ordered CsTe₀.₅Se₁.₅ (space group P2₁3, cubic) was studied in r2SCAN+rVV10, where its theoretical density equals 4.92 g/cm3, its energy relative to the most stable decomposition products equals 23 meV/atom and its cohesion energy equals 2.89 eV/atom.

Within r2SCAN+rVV10, against HSE06's band edges, an interstitial H atom (Hᵢ) in cinnabar (HgS) is found to have a donor ionization energy of 0.21 eV, an acceptor ionisation energy (E_A − E_V) of 2.00 eV and a deepest defect transition level, from the nearer of the VBM and CBM of 0.21 eV.

Within an estimate of Ce³⁺'s light (r2SCAN+U ΔSCF and a learned potential's force constants), LaGeSbO6 (space group P312) is found to have an estimated ΔE_Stokes(Ce³⁺) of 0.22 eV and an est. emission FWHM per band (Ce³⁺ doublet, 300 K) of 205 meV.

Within r2SCAN+rVV10, Rb2CuNbTe4 (space group Fddd) is found to have a calculated minimum direct energy gap of 1.40 eV.

Within hybrid DFT (HSE06), Cs3ReO5 (space group P3121) is found to have a formation energy of -1.8 eV/atom.

Within r2SCAN+rVV10, an ordered Sn₀.₅Ge₀.₅Te(0 0 1) slab (space group Pm, monoclinic) is found to have a surface energy σ of 0.3 J m-2.

Within r2SCAN+rVV10, a Ba₅SiB₂N₆(0 1 0) slab (space group Imm2, orthorhombic) is found to have a surface energy σ of 0.8 J m-2.

Within DFT (r2SCAN), AgAlSi₂As₄ (space group I-4, tetragonal) is found to have a calculated energy gap of 1.1 eV.

V₂B₅ (space group C2/m, monoclinic) (non-spin-polarized) was studied in DFT (r2SCAN), where its theoretical density equals 4.85 g/cm3, its cohesion energy equals 6.36 eV/atom and its Fermi-level density of states equals 0.383 per eV per atom.

An interstitial He atom (Heᵢ) in Sc₂Os (space group I4/mcm, tetragonal) was studied in DFT (r2SCAN), where its interstitial helium binding energy equals -1.88 eV, its ΔV_rel(He_i) equals 5.7 Å3 and its total magnetic moment of the cell with one extra He atom relative to the pristine cell equals 0.00 μ_B.

Cu₂ZnTiS₄ (space group P-42m, tetragonal) was studied in hybrid DFT (HSE06), where its calculated energy gap equals 2.1 eV.

LiSc₈(NH)(NH₂)₃F₂₀ (space group P1, triclinic) was studied in DFT (r2SCAN), where its shear modulus equals 28 GPa and its tensile modulus equals 63 GPa.

MgAl2SnN4 (space group Pc) was studied in DFT (r2SCAN), where its shear modulus equals 96 GPa and its tensile modulus equals 243 GPa.

The (100) surface of In4GeS3 (space group I4/mmm) was studied in DFT (r2SCAN), where its surface energy σ equals 0.3 J m-2.

Within hybrid DFT (HSE06), TiSi₂O₆ (space group I-42d, tetragonal) is found to have an atomic volume of 18 Å³ per atom.

a Zr₄W₃Mo₃Si₂(11-20) slab (space group P-6m2, hexagonal) was studied in DFT (r2SCAN), where its surface energy σ equals 2.5 J m-2.

Ba2AgO3 (space group Cmcm) was studied in hybrid DFT (HSE06), where its calculated minimum direct energy gap equals 2.15 eV.

An interstitial H atom (Hᵢ) in MgZn₂Be₂Te₅ (space group C2, monoclinic) was studied in the study of a defect (r2SCAN, against HSE06's band edges), where its mid-gap defect formation energy in the most favourable chemical-potential limit equals 1.48 eV.

a PdAl₃F₁₂(-1 1 1) slab (space group P-1, triclinic) was studied in DFT (r2SCAN), where its surface energy σ equals 0.9 J m-2.

Y₅AlTe₄ (space group C2/m, monoclinic) was studied in DFT (r2SCAN), where its bulk modulus B equals 58 GPa.

Within DFT (r2SCAN), LiMgTiTaO₆ (space group R3, rhombohedral) is found to have a shear modulus of 84 GPa and a tensile modulus of 214 GPa.

AgCuO₂ (space group C2/m, monoclinic) was studied in DFT (r2SCAN), where its atomic volume equals 12 Å³ per atom. When AgCuO2 (R-3m) is measured, the volume is 12.39 Å³/atom (diffraction).

SrCdO₂ (space group R-3m, rhombohedral) was studied in hybrid DFT (HSE06), where its atomic volume equals 15 Å³ per atom.

Within DFT (r2SCAN), WMo₂C₃ (space group R32, rhombohedral) is found to have a magnetization M of 0.0 μB/atom.